DFT results

| Compound | Symmetry | System | Theory | Remark | Result | measured |
|---|---|---|---|---|---|---|
| Pb2ZrTiO6 | P4/mmm | - | GGA-PBE | - | volume 13.6 Å³ per atom | - |
| Zr2Ag | I4/mmm | - | LDA | - | density of states within about 0.2 eV of the Fermi level 0.651 states/eV per atom; mean Fermi velocity 4.167 10⁵ m/s | - |
| MnZnO2 | Pmc2_1 | biaxial ε_∥ = -2%, (001) plane | GGA-PBE | - | longest distance from O to its first shell of neighbours 2.056 Å; strain normal to the (001) plane 2.192 % | - |
| MoP | P-6m2 | - | LDA | without LO-TO splitting | highest zone-center phonon frequency 417 cm⁻¹ | highest zone-centre phonon 409 cm⁻¹ (single crystal, Raman at room temperature) |
| Sr3HfTi2O9 | P4/mmm | - | r2SCAN0 | - | calculated smallest direct gap 4.600 eV | - |
| CrVO4-type PVO4 | Cmcm | biaxial ε_∥ = -0.75%, (001) plane | r²SCAN | - | lattice constant a 5.186 Å; lattice constant b 7.731 Å; lattice constant c 6.384 Å; density 3.787 g/cm³; mean distance to the nearest neighbour 1.597 Å; shortest distance from O to its first shell of neighbours 1.516 Å | PVO4 (Cmcm): a = 5.232, b = 7.774, c = 6.285 Å (X-ray diffraction, on the paper's own axes) |
| Cs2AuPBr6 | P4/mmm | - | r2SCAN+D3(BJ) | - | calculated band gap 0.00 eV | - |
| HfSnO4 | P-421m | - | GGA-PBEsol | - | calculated smallest direct gap 2.552 eV | - |
| Se | Pmma | - | LDA | - | density of states within about 0.4 eV of the Fermi level 0.493 states/eV per atom | - |
| SnSi5Ge6 | Pm | - | HSE06@PBE | - | calculated smallest direct gap 0.855 eV | - |
| Li3NiC4 | Immm | - | GGA-PBE | - | density of states within about 0.2 eV of the Fermi level 0.128 states/eV per atom | - |
| ordered Cd0.2Mg0.8S0.2Se0.8 | Imm2 | - | PBEsol+U | - | hole mass (harmonic mean over directions) 0.516 m_e | - |